Simulation summary

At the DFT-LDA level, L21 TiFe₂Ge shows an E_form of -0.65 eV/atom.
According to GGA-PBEsol, hafnium diselenide [Pca2₁] has an E_form of -1.18 eV/atom.
According to PET-OMat-S (machine-learned potential), ZnY₂Pd₃ [P4/mmm] has an E_form of -0.76 eV/atom.
At the r2SCAN-L level, MgLuCu₂ [Fm-3m] (remark: doubtful: it includes the strain energy of another functional's geometry) shows an E_form of -0.19 eV/atom.
At the r2SCAN+D3(BJ) level, BiTe [P63/mmc] (remark: doubtful: it includes the strain energy of another functional's geometry) shows an E_form of -0.01 eV/atom. In the lab, BiTe (P-3m1) shows a formation enthalpy of -34 kJ/mol (298 K, EMF of concentration cells).
At the PET-OMat-S (machine-learned potential) level, Mg6Zn4Se2TeS7 [Pm] shows an E_form of -1.04 eV/atom.
According to GGA-PBEsol, V2WMn2 [R-3m] has an E_form of -0.08 eV/atom.
At the PET-OMat-S (machine-learned potential) level, TiNbC [P3m1] (P3m1 ordering, 25% unlike pairs) shows an E_form of -0.57 eV/atom.
According to r2SCAN+D3(BJ), POCl3 [Pmn21] has an E_form of -1.25 eV/atom. In experiments on POCl3 (phase not stated), the formation enthalpy is -628.9 kJ/mol (298 K).
According to PET-OMat-S (machine-learned potential), Ca₄NiPd₃Zn₂ [C2] has an E_form of -0.58 eV/atom.
According to rVV10, CBr₂Se₄ [Pna2₁] has an E_form of 0.05 eV/atom.
According to HSE, CoInNi₄ [Pm] (remark: doubtful: it includes the strain energy of another functional's geometry) has an E_form of 0.00 eV/atom.